{"compound": "HfZrS2Te2", "system": "2D sheet", "method": "r2SCAN", "a [Å]": 3.811, "b [Å]": 6.599, "mean nearest-neighbor separation [Å]": 2.657, "thickness between the outermost atoms [Å]": 3.753, "min. S–1NN distance [Å]": 2.532, "longest center-to-vertex distance in the S coordination polyhedron [Å]": 2.586}
{"compound": "ScAlO3", "space_group": "R-3", "method": "PBEsol", "a [Å]": 5.109, "c-axis length [Å]": 12.89, "volumetric mass density [g/cm3]": 4.102, "mean nearest-neighbor separation [Å]": 1.928, "measured": "ScAlO3 (perovskite, Pnma): density 4.28 g/cm³"}
{"compound": "Nb3W3Mo2", "space_group": "Cmm2", "system": "+1% axial strain in the [100] direction", "method": "r2SCAN", "a [Å]": 3.231, "b [Å]": 4.521, "c-axis length [Å]": 18.16, "volumetric mass density [g/cm3]": 12.79, "mean nearest-neighbor separation [Å]": 2.753, "min. Nb–1NN distance [Å]": 2.779}
{"compound": "CsLiTeBr4Cl2", "space_group": "C2", "method": "PBEsol", "a [Å]": 6.770, "b [Å]": 11.96, "c-axis length [Å]": 7.946, "volumetric mass density [g/cm3]": 3.399, "mean nearest-neighbor separation [Å]": 2.703, "conventional unit-cell parameter β [degrees]": 92.41}
{"compound": "Pt3Al", "space_group": "Pm-3m", "system": "-1% equibiaxial strain in (111)", "method": "r2SCAN", "a [Å]": 3.876, "volumetric mass density [g/cm3]": 17.47, "mean nearest-neighbor separation [Å]": 2.724, "min. Pt–1NN distance [Å]": 2.724, "longest center-to-vertex distance in the Pt coordination polyhedron [Å]": 2.757, "strain perpendicular to the (111) plane [%]": 0.806, "measured": "unstrained Pt3Al (L1_2, Pm-3m): a = 3.877 Å; unstrained Pt3Al (phase not stated): density 17.453 g/cm³ (X-ray)"}
{"compound": "AgCu8", "space_group": "P-31m", "method": "r2SCAN", "a [Å]": 4.481, "c-axis length [Å]": 6.296, "volumetric mass density [g/cm3]": 9.346, "mean nearest-neighbor separation [Å]": 2.517, "min. Ag–1NN distance [Å]": 2.587, "longest center-to-vertex distance in the Ag coordination polyhedron [Å]": 2.623}
{"compound": "Sc3S2", "space_group": "R-3m", "system": "-3% biaxial strain in the (10-10) plane", "method": "r2SCAN", "a [Å]": 3.630, "c-axis length [Å]": 25.57, "volumetric mass density [g/cm3]": 3.493, "mean nearest-neighbor separation [Å]": 2.552, "min. Sc–1NN distance [Å]": 2.549, "longest center-to-vertex distance in the Sc coordination polyhedron [Å]": 2.580}
{"compound": "Nb2Co4AlGa", "space_group": "P4/mmm", "system": "P4/mmm ordering, 33% unlike pairs", "method": "r2SCAN", "a [Å]": 3.919, "c-axis length [Å]": 6.562, "volumetric mass density [g/cm3]": 8.540, "mean nearest-neighbor separation [Å]": 2.504}
{"compound": "Sb4Te3", "space_group": "R-3m", "system": "-4.5% axial strain in the [11-20] direction", "method": "r2SCAN", "a [Å]": 4.295, "volumetric mass density [g/cm3]": 6.198, "mean nearest-neighbor separation [Å]": 2.976, "min. Sb–1NN distance [Å]": 2.884, "longest center-to-vertex distance in the Sb coordination polyhedron [Å]": 3.169, "avg. transverse strain εT [%]": 2.294, "measured": "unstrained Sb4Te3 (laitakarite type, R-3m): a = 4.26, c = 41.55 Å"}
{"compound": "Pt7Pd", "space_group": "Fm-3m", "method": "r2SCAN", "a [Å]": 7.875, "volumetric mass density [g/cm3]": 20.02, "mean nearest-neighbor separation [Å]": 2.784, "min. Pt–1NN distance [Å]": 2.784, "longest center-to-vertex distance in the Pt coordination polyhedron [Å]": 2.784}
{"compound": "Pd4Pt4Si3Ge", "space_group": "I4mm", "method": "PBEsol", "a [Å]": 5.363, "c-axis length [Å]": 12.50, "volumetric mass density [g/cm3]": 12.59, "mean nearest-neighbor separation [Å]": 2.359}
{"compound": "ScTaCoSi2", "space_group": "C2/m", "method": "r2SCAN", "a [Å]": 9.501, "b [Å]": 3.877, "c-axis length [Å]": 9.106, "volumetric mass density [g/cm3]": 7.704, "mean nearest-neighbor separation [Å]": 2.402, "conventional unit-cell parameter β [degrees]": 118.8}
{"compound": "Sc8C2N2Se3S", "space_group": "C2/m", "system": "-1.5% biaxial strain in the (001) plane", "method": "r2SCAN", "a [Å]": 11.80, "b [Å]": 6.822, "c-axis length [Å]": 7.245, "volumetric mass density [g/cm3]": 4.615, "mean nearest-neighbor separation [Å]": 2.397, "min. N–1NN distance [Å]": 2.305}
{"compound": "FeAu8", "space_group": "I4/mmm", "method": "PBEsol", "a [Å]": 8.688, "c-axis length [Å]": 3.945, "volumetric mass density [g/cm3]": 18.19, "mean nearest-neighbor separation [Å]": 2.811}
{"compound": "FeRuGa", "space_group": "Amm2", "method": "PBEsol", "a [Å]": 4.106, "b [Å]": 2.935, "c-axis length [Å]": 12.41, "volumetric mass density [g/cm3]": 10.06, "mean nearest-neighbor separation [Å]": 2.492}
{"compound": "TaNbCo3Al3", "space_group": "P4mm", "method": "r2SCAN", "a [Å]": 3.843, "c-axis length [Å]": 7.434, "volumetric mass density [g/cm3]": 8.041, "mean nearest-neighbor separation [Å]": 2.499, "min. Ta–1NN distance [Å]": 2.416, "longest center-to-vertex distance in the Ta coordination polyhedron [Å]": 2.416}
{"compound": "Mo2Ga2C", "space_group": "P6_3/mmc", "system": "+0.8% axial strain in the [0001] direction", "method": "r2SCAN", "a [Å]": 3.043, "c-axis length [Å]": 18.12, "volumetric mass density [g/cm3]": 7.848, "mean nearest-neighbor separation [Å]": 2.260, "min. C–1NN distance [Å]": 2.117, "longest center-to-vertex distance in the C coordination polyhedron [Å]": 2.117, "measured": "unstrained Mo2Ga2C (P63/mmc): a = 3.031, c = 18.11 Å"}
{"compound": "Cu3TlS6", "space_group": "Cmmm", "method": "PBEsol", "remark": "doubtful", "a [Å]": 9.421, "b [Å]": 10.27}
{"compound": "Fe2Pt3Pd7", "space_group": "C2/m", "method": "PBEsol", "a [Å]": 9.442, "b [Å]": 5.448, "c-axis length [Å]": 6.663, "volumetric mass density [g/cm3]": 13.97, "mean nearest-neighbor separation [Å]": 2.684, "conventional unit-cell parameter β [degrees]": 90.04}
{"compound": "TaAs2", "space_group": "C2/m", "system": "-1.5% axial strain in the [010] direction", "method": "r2SCAN", "a [Å]": 9.388, "b [Å]": 3.371, "c-axis length [Å]": 7.819, "volumetric mass density [g/cm3]": 10.22, "mean nearest-neighbor separation [Å]": 2.598, "min. Ta–1NN distance [Å]": 2.658, "measured": "TaAs2 (monoclinic OsGe2-type, C2/m): a = 9.337, b = 3.385, c = 7.771 Å (C2/m setting, powder XRD, on the paper's own axes); unstrained TaAs2 (NbAs2 type, C2/m): density 10.34 g/cm³ (X-ray density, X-ray diffraction)"}
{"compound": "Ag2FeSnS4", "space_group": "Fmm2", "method": "PBEsol", "a [Å]": 7.759, "b [Å]": 7.760, "c-axis length [Å]": 11.59, "volumetric mass density [g/cm3]": 4.935, "mean nearest-neighbor separation [Å]": 2.336, "min. Fe–1NN distance [Å]": 2.248, "measured": "Ag2FeSnS4 (hocartite, I-42m): density 4.77 g/cm³ (calculated for ideal formula, X-ray cell)"}
{"compound": "La2CoGa8", "space_group": "P4/mmm", "method": "r2SCAN", "a [Å]": 4.341, "c-axis length [Å]": 11.49, "volumetric mass density [g/cm3]": 6.861, "mean nearest-neighbor separation [Å]": 2.812, "min. La–1NN distance [Å]": 3.070, "longest center-to-vertex distance in the La coordination polyhedron [Å]": 3.463}
{"compound": "ScAuIn", "space_group": "P-62m", "method": "r2SCAN", "a [Å]": 7.640, "c-axis length [Å]": 3.632, "volumetric mass density [g/cm3]": 9.678, "mean nearest-neighbor separation [Å]": 2.845}
{"compound": "Ga2TeSe", "space_group": "P6_3mc", "system": "+0.8% equibiaxial strain in (0001)", "method": "r2SCAN+D3(BJ)", "a [Å]": 3.949, "c-axis length [Å]": 16.45, "volumetric mass density [g/cm3]": 5.173, "mean nearest-neighbor separation [Å]": 2.501, "min. Te–1NN distance [Å]": 2.627, "longest center-to-vertex distance in the Te coordination polyhedron [Å]": 2.627}